First-principles data

Within SOGGA, a neutral Se vacancy (site 3 of 4) in Cd5ZnSe4Te2 in Cm (36-atom cell) is found to have a computed width of the largest electronic gap close to EF of 0.866 eV and a computed HOMO-LUMO energy gap ΔEHL of 0.866 eV. The (100) surface of YbNi2P2 in I4/mmm (11.5 Å film) was studied in PBEsol (remark: doubtful), where its N(E) within ~0.2 eV of EF equals 1.123 states/eV per atom. Within HSE06, the point defect O_S in a sheet of BiSF (with 14.3% oxygen) (remark: doubtful) is found to have an IP of 7.59 eV. Within LDA, Ca4S3 in R-3m, #166 (remark: doubtful: it includes the strain energy of another functional's geometry) is found to have an E_form of -1.98 eV atom⁻¹. MgSn7O8 in Amm2 was studied in LDA (remark: doubtful: it includes the strain energy of another functional's geometry), where its E_form equals -1.63 eV atom⁻¹. Within r2SCAN+SOC, C40 TaSi2 (11-20) (7.9-Å-thick slab) is found to have a N(E) within ~0.2 eV of EF of 0.455 states/eV per atom. A neutral Ba vacancy (site 1 of 2) in Ba2RhNi in R3m (28-atom cell) was studied in r2SCAN+rVV10, where its N(E) within ~0.4 eV of EF equals 1.107 states/eV per atom, its degree of spin polarisation around EF equals 0.07 %, its total spin moment per cell equals 3.539 μB and its highest spin magnetic moment among all atomic sites equals 0.107 μB. Within r2SCAN, NbW5Ga2 in P-4m2, #115 is found to have a mass per unit volume of 15.32 g/cm³, a mean distance to the closest neighbouring atom of 2.569 Å, an a-axis lattice constant of 5.010 Å, a length of lattice vector c of 4.974 Å, a mean W–neighbor distance (14 nearest neighbors) of 2.904 Å and a mean Nb–neighbor distance (14 nearest neighbors) of 2.907 Å. Within HSE06, the point defect In_Al^0 (site 2 of 3) in In3GaAl3P7 in Cm, #8 (supercell size: 42 atoms, reference: pure elements) (remark: doubtful: it includes the strain energy of another functional's geometry) is found to have an E_form of 0.70 eV. The (100) surface of In5P2As3 in I-4m2 (8.5 Å film) was studied in HSE06, where its computed min. direct gap equals 1.584 eV. In the lab, In5P2As3 (alloy, F-43m) shows a band gap of 0.79 eV (film, 77 K, photoluminescence). Within r2SCAN, a 2D slab of GaAl3N3Sb (remark: doubtful) is found to have a work function Φ of 4.63 eV. The point defect Fe_Sn in rock-salt SnSe in Fm-3m, #225 (1 in every 16 substituted) was studied in r2SCAN (remark: doubtful: the cells may differ in a second way, such as a distortion that only some of them made, so their differences needn't come from the stated change), where its a-axis lattice constant equals 6.036 Å, its mean dopant-site bond length (CN = 6) equals 2.917 Å and its volume change per atom equals 0.605 %.